According to PET-OMAD-S (machine-learned potential), In3GaTe4 (Pmmm) (-0.8% uniaxial strain along [010]) has a mean atomic volume of 28 Å³ per atom.
According to rVV10, Zr2TaS5Te (Cm) (-1% biaxial strain in the (001) plane) has a mean atomic volume of 23 Å³ per atom.
According to HSE06, spinel zinc gallium oxide (Fd-3m) (+1.5% equibiaxial strain in (001)) has a mean atomic volume of 11 Å³ per atom.
According to HSE06+D3, tetragonal carbon dioxide (CO<sub>2</sub>) (P4<sub>2</sub>/mnm) (starting from the P41212 structure) (remark: doubtful: two programs disagree under rVV10) has a mean atomic volume of 15 Å³ per atom. In the lab, CO2 (Pa-3) shows a volume of 14.82 Å³/atom (150 K, diffraction).
At the vdW-DF-cx level, orthorhombic AuCaIrLa (Amm2) shows a mean atomic volume of 24 Å³ per atom.
According to PBEsol, trigonal AgF<sub>6</sub>KPt (P312) (-1% equibiaxial strain in (0001)) has a mean atomic volume of 18 Å³ per atom.
According to PBEsol+D3(BJ), monoclinic Be<sub>3</sub>Pb<sub>3</sub>S<sub>2</sub>Se<sub>4</sub> (Cm) has a mean atomic volume of 23 Å³ per atom.
According to rigid-ion Morse (force field), MgZnO2 (I-42d) (+1.5% biaxial strain in the (001) plane) has a mean atomic volume of 12 Å³ per atom.
At the HSE06 level, tetragonal Au<sub>4</sub>Sc<sub>3</sub> (I4/mmm) shows a mean atomic volume of 19 Å³ per atom.
According to r²SCAN+D3(BJ), C13H10N4O5 (C2) (-1.5% biaxial strain in the (010) plane) has a mean atomic volume of 9 Å³ per atom. In experiments on unstrained C13H10N4O5 (C2), the volume is 9.89 Å³/atom (120 K, diffraction).
According to MACE-MPA-0 (machine-learned potential), tetragonal Cu<sub>4</sub>Ge<sub>3</sub>Sr (P4/mmm) has a mean atomic volume of 18 Å³ per atom.
At the PBEsol level, tetragonal AgGa<sub>6</sub>Sn (P4/mmm) shows a mean atomic volume of 19 Å³ per atom.
According to AM05, Rh3GaC (Pm-3m) has a mean atomic volume of 13 Å³ per atom.
At the PET-MAD-S 1.6 (machine-learned potential) level, Pd2CoSn4 (C2/m) (-1.5% biaxial strain in the (001) plane) shows a mean atomic volume of 20 Å³ per atom.
According to SevenNet-l3i5 (machine-learned potential), tetragonal O<sub>12</sub>ReW<sub>3</sub> (I4mm) (remark: doubtful) has a mean atomic volume of 14 Å³ per atom.
According to AM05, orthorhombic BaO<sub>6</sub>PbSn<sub>2</sub> (Amm2) has a mean atomic volume of 14 Å³ per atom.
According to PBEsol, monoclinic Ag<sub>2</sub>S<sub>8</sub>SnY<sub>2</sub>Zr (C2/m) has a mean atomic volume of 23 Å³ per atom.
At the PBEsol level, trigonal Al<sub>3</sub>AuSc<sub>2</sub> (P3m1) shows a mean atomic volume of 18 Å³ per atom.
According to r2SCAN, monoclinic MgPb<sub>2</sub>S<sub>6</sub>Zn<sub>3</sub> (Pm) has a mean atomic volume of 23 Å³ per atom.
At the PBEsol level, monoclinic NbTaTi<sub>10</sub> (C2/m) shows a mean atomic volume of 17 Å³ per atom.
According to r2SCAN, trigonal AgAl<sub>5</sub>NiRh (P3m1) has a mean atomic volume of 15 Å³ per atom.
At the PET-MAD-S 1.6+D3(BJ) (machine-learned potential) level, hexagonal CuLu<sub>3</sub>Se<sub>7</sub>Si (P6<sub>3</sub>) shows a mean atomic volume of 22 Å³ per atom.
At the PBEsol level, tetragonal Co<sub>8</sub>Ir (I4/mmm) (at p = 12 GPa) shows a mean atomic volume of 10 Å³ per atom.
At the EAM (force field) level, hexagonal CuNi<sub>5</sub> (P-6m2) shows a mean atomic volume of 11 Å³ per atom.
At the PET-MAD-S 1.6 (machine-learned potential) level, monoclinic N<sub>6</sub>ScTi<sub>5</sub> (C2/m) shows a mean atomic volume of 10 Å³ per atom.
According to r2SCAN, rhombohedral Hg<sub>3</sub>Se<sub>3</sub>Te<sub>4</sub>Zn<sub>4</sub> (R3m) (+1% equibiaxial strain in (0001)) has a mean atomic volume of 29 Å³ per atom.
According to r²SCAN+rVV10, Ge2SnSe2Te2 (C2/m) (remark: doubtful: it relaxed to a cell whose proportions differ from the given one's by over 8%) has a mean atomic volume of 28 Å³ per atom.
At the PET-OMat-S+D3(BJ) (machine-learned potential) level, monoclinic BrClI<sub>2</sub>N<sub>4</sub>Zr<sub>4</sub> (C2) shows a mean atomic volume of 23 Å³ per atom.
According to PBEsol, RbAg3I6 (Cmmm) has a mean atomic volume of 36 Å³ per atom.
At the PBEsol level, trigonal Bi<sub>2</sub>O<sub>6</sub>Sr (P-31m) (at p = 7.5 GPa) shows a mean atomic volume of 15 Å³ per atom. Experiment gives Bi2O6Sr (P-31m) at ambient pressure a volume of 15.77 Å³/atom (diffraction).
According to r2SCAN, monoclinic AgCd<sub>3</sub>Sc<sub>8</sub> (C2/m) has a mean atomic volume of 23 Å³ per atom.
According to PBEsol, CaSiBr6 (R-3) has a mean atomic volume of 28 Å³ per atom.